Within MACE-MPA-0 (machine-learned potential), HfVW2N2 in Amm2 is found to have a volume of 12.7 Å³/atom.
Within DFT-PBEsol, Cd3PbTe4 in Pm-3m is found to have a volume of 28.6 Å³/atom.
ordered Sn0.625Ge0.375O in I4mm was studied in DFT-PBEsol, where its volume equals 15.8 Å³/atom.
Ag3Cu2NiSb2 in R3m was studied in DFT-PBEsol, where its volume equals 16.3 Å³/atom.
Rh2CoPtAl4 in R-3m was studied in DFT-PBEsol, where its volume equals 13.0 Å³/atom.
Within DFT (LDA), VAu in Pm-3m is found to have a volume of 15.4 Å³/atom.
ordered Ta0.5Nb0.5W2 in C2/m was studied in PET-MAD-S 1.6 (machine-learned potential), where its volume equals 16.6 Å³/atom.
C15 GdAl2 was studied in MACE-MPA-0 (machine-learned potential), where its volume equals 20.6 Å³/atom.
BaNiF6 in R-3m (+1.5% biaxial strain in the (0001) plane) was studied in DFT (LDA), where its volume equals 12.8 Å³/atom.
C8H26Al2N4 in P-1 (+2% biaxial strain in the (001) plane) was studied in rVV10, where its volume equals 8.4 Å³/atom.
Within MACE-MPA-0 (machine-learned potential), InSbSTe2 in Imm2 is found to have a volume of 29.5 Å³/atom.
Within DFT-HSE06, RbCaH3 in Pm-3m (+2.4% biaxial strain in the (001) plane) is found to have a volume of 19.3 Å³/atom. In experiments on unstrained RbCaH3 (Pm-3m), the volume is 18.80 Å³/atom (diffraction).
Y3CoGaS7 in P63 (AFM, alternating (0001) planes) was studied in DFT-r2SCAN, where its volume equals 20.2 Å³/atom.
Cu4ScInAl2S4Se4 in C2 (+2% (100) biaxial strain) was studied in DFT-r2SCAN, where its volume equals 21.7 Å³/atom.
Within DFT-HSE06, CsLi2I3 in P-4m2 is found to have a volume of 38.3 Å³/atom.
Within r2SCAN+D3(BJ), La3Al15Ge5O37 in Cc (remark: doubtful: the cell isn't fully relaxed) is found to have a volume of 10.1 Å³/atom.
Within DFT-PBEsol, InLaGe2O7 in C2/m is found to have a volume of 13.9 Å³/atom.
Within vdW-DF-cx, MgNi2Al in Fm-3m is found to have a volume of 12.6 Å³/atom.
ordered Zn0.2Hg0.8Se0.2Te0.8 in Imm2 was studied in SOGGA, where its volume equals 31.6 Å³/atom.
ordered Ti2Sn0.5Si0.5C in P-6m2 (+1% strain applied along the [11-20] axis) was studied in r2SCAN+D3(BJ)-ATM, where its volume equals 13.8 Å³/atom.
Within MACE-MPA-0 (machine-learned potential), NaCrSe2 in P-3m1 (at a pressure of 4.5 GPa) is found to have a volume of 19.8 Å³/atom. In experiments on NaCrSe2 (R-3m) at ambient pressure, the volume is 20.50 Å³/atom (300 K, diffraction).
Within MS-PBEl, MoTiSiC3 in P3m1 is found to have a volume of 12.2 Å³/atom.
Within DFT-r2SCAN, IrB2 in Pmmn is found to have a volume of 9.6 Å³/atom.
LaAg2BiO2Se2 in P4mm was studied in SevenNet-0 (machine-learned potential), where its volume equals 20.2 Å³/atom.
Within DFT-r2SCAN, Ti3MoAl2 in Cmmm is found to have a volume of 16.0 Å³/atom.
Within r2SCAN0, wurtzite magnesium telluride in P63mc (-4.5% strain applied along the [11-20] axis) is found to have a volume of 32.7 Å³/atom. In experiments on unstrained MgTe (P63mc), the volume is 33.00 Å³/atom (diffraction).
Within DFT-PBEsol, KZn4As3 in P4/mmm is found to have a volume of 21.1 Å³/atom.
Within SevenNet-0 (machine-learned potential), CoPt4Ni3Si4 in Pm (+3% (001) biaxial strain) is found to have a volume of 13.2 Å³/atom.
Within WC, ordered Ba0.5Sr0.5Sn2 in P2/m is found to have a volume of 33.6 Å³/atom.
Within r2SCAN+rVV10, ordered AsGaS1.5Te1.5 in R3m (+1% (0001) biaxial strain) is found to have a volume of 23.5 Å³/atom.
Within DFT-r2SCAN, In3GeBi in P21/m is found to have a volume of 26.8 Å³/atom.
Within DFT-PBEsol, ordered RbKZnSi0.5Ge0.5 in Cm (Cm configuration, 67% heteroatomic pairs) is found to have a volume of 31.7 Å³/atom.